DFT results

DFT (PBEsol) predicts that a neutral nickel vacancy (site 3 of 4) in orthorhombic Mn2PtNi9 (Cmmm, No. 65) (24-atom cell, from the pure elements) has a formation energy of 1.87 eV.

DFT (PBEsol) predicts that a (11-20)-oriented rhombohedral La5As4Bi surface (R-3m, No. 166) (4.4 Å film) has a surface formation energy of 0.95 J/m².

HSE06 hybrid DFT gives a neutral Ge vacancy (site 1 of 2) in YGe2TaO8 (I-4m2) (36-atom cell, from the pure elements) (remark: doubtful: it includes the strain energy of another functional's geometry) a formation energy of 10.73 eV.

MACE-MPA-0 (machine-learned potential) predicts that a neutral sulfur vacancy in orthorhombic CdHgSTe (I212121, No. 24) (32-atom cell, from the pure elements) has a formation energy of 1.39 eV.

rVV10 gives rhombohedral MnS2 (R-3m, No. 166) an orbital magnetic moment μL of the most magnetic species of 0.002 μ_B.

DFT-LDA gives neutral antisite sulfur on the carbon sublattice (2-fold site) in triclinic H8CdC4N6S4 (P-1, No. 2) (46-atom cell, from the pure elements) (remark: doubtful: it includes the strain energy of another functional's geometry) a formation energy of 0.05 eV.

r2SCAN meta-GGA predicts that Sb substituting for Ni in V3Ni (Pm-3n) (25% Sb) has a near-Fermi-level density of states (DOS, window half-width ≈ 0.4 eV) of 1.346 states/eV per atom.

r2SCAN meta-GGA predicts that cubic Ba2ZnWO6 (Fm-3m, No. 225) has a cell parameter a of 8.138 Å. In experiments on it, a = 8.122 Å (experimental value quoted from Iwakura et al.).

PBEsol+D3 gives a (100)-oriented tetragonal Cd5SeTe4 surface (I-4m2, No. 119) (4.5 Å film) (remark: doubtful: it includes the strain energy of another functional's geometry) a surface formation energy of 0.39 J/m².

DFT-LDA predicts that the (10-10) surface of Sc2InN (P63/mmc) (11.2 Å film) (remark: doubtful: it includes the strain energy of another functional's geometry) has a surface formation energy of 2.00 J/m².

r2SCAN+D3(BJ) predicts that monoclinic Bi2Sb4SeTe8 (Cm, No. 8) has an E_f of -0.19 eV atom⁻¹.

DFT-LDA gives V substituting for Ti in TiAlN (I-4m2) (1 in 10) a near-Fermi-level density of states (DOS, window half-width ≈ 0.4 eV) of 0.533 states/eV per atom.

HSE06 hybrid DFT gives the (111) surface of La2NiGa6 (Fm-3m) (15.3 Å film) a computed band gap of 0.00 eV.

r2SCAN meta-GGA predicts that neutral antisite cobalt on the iron sublattice (14-fold site) in tetragonal Fe3Co4Pt (I4/mmm, No. 139) (32-atom cell, from the pure elements) has a formation energy of 0.37 eV.

mBEEF predicts that a neutral oxygen vacancy (next to 3 Mg and 1 Sn) in orthorhombic Mg3ZnSn2O8 (Imm2, No. 44) (28-atom cell, from the pure elements) (remark: doubtful: it includes the strain energy of another functional's geometry) has a formation energy of 5.19 eV.

HSE06 hybrid DFT gives monoclinic Zn4Ga6AlIn5 (C2/m, No. 12) a computed band gap of 0.00 eV.

BEEF-vdW predicts that monoclinic Sn3Ge4 (Cm, No. 8) has a computed HOMO-LUMO energy gap ΔEHL of 0.000 eV.

r2SCAN meta-GGA predicts that a germanium-on-silicon substitution in tetragonal CoSi4 (I4/mmm, No. 139) (1 in 20) has a cell parameter a of 3.731 Å, a c of 10.08 Å, a mean dopant-site bond length (CN = 8) of 2.573 Å and a relative change in volume per atom of 0.764 %.

DFT (PBEsol) gives trigonal Ti3Pt2NiSi3 (P3m1, No. 156) a conduction-band effective mass of 1.84 m₀.

HSE06 hybrid DFT predicts that trigonal CsHgInCl6 (P312, No. 149) has a computed band gap of 4.16 eV.

DFT (PBEsol) predicts that a (11-20)-oriented hexagonal Zr3NbC2N2 surface (P-6m2, No. 187) (6.3 Å film) has a near-Fermi-level density of states (DOS, window half-width ≈ 0.2 eV) of 0.573 states/eV per atom.

HSE12s predicts that rhombohedral Nb2CrMo3 (R-3m, No. 166) has a computed band gap of 0.00 eV.

HSE06 hybrid DFT predicts that a zirconium-on-vanadium substitution in gurimite (Ba3V2O8) (1 in 4) (remark: doubtful: it includes the strain energy of another functional's geometry) has a substitution energy E_sub of 2.47 eV.

BEEF-vdW predicts that orthorhombic Mn4Pd3Ni (Fmmm, No. 69) has a net magnetic moment μ of 2.18 μ_B/atom.

BEEF-vdW gives a neutral arsenic vacancy (site 3 of 3) in monoclinic Ga2NAs (Pm, No. 6) (24-atom cell, from the pure elements) (remark: doubtful: it includes the strain energy of another functional's geometry) a formation energy of 0.86 eV.

DFT (PBEsol) predicts that tetragonal RuIr2Co (I4/mmm, No. 139) has a ΘD (elastic) of 490.5 K.

r2SCAN meta-GGA gives a zinc-on-nickel substitution in cubic ScNi4Au (F-43m, No. 216) (25% Zn) a near-Fermi-level density of states (DOS, window half-width ≈ 0.4 eV) of 0.575 states/eV per atom.

r2SCAN+D3(BJ) gives triclinic ZrMo3S7Cl (P1, No. 1) (middle pair) a cell parameter a of 6.508 Å, a b of 6.525 Å, a c of 12.75 Å and a minimum Cl–Cl separation of 4.579 Å.

r2SCAN meta-GGA gives a (100)-oriented tetragonal CsAgCl2 surface (5.0 Å film) a CBM depth below vacuum of 2.53 eV.

MACE-MPA-0 (machine-learned potential) predicts that a neutral B vacancy in NaSrBO3 (P21/c) (48-atom cell, from the pure elements) has a formation energy of 8.49 eV.

HSE12 predicts that the (001) surface of Sc3InN4 (Pmmn) (12.7 Å film) has an E_vac − E_VBM of 4.86 eV.

MACE-MPA-0 (machine-learned potential) predicts that a (110)-oriented orthorhombic SnGe2 surface (Imma, No. 74) (11.9 Å film, hydrogen-capped) has a surface energy referenced to the bulk and molecular H2 of 0.320 J/m².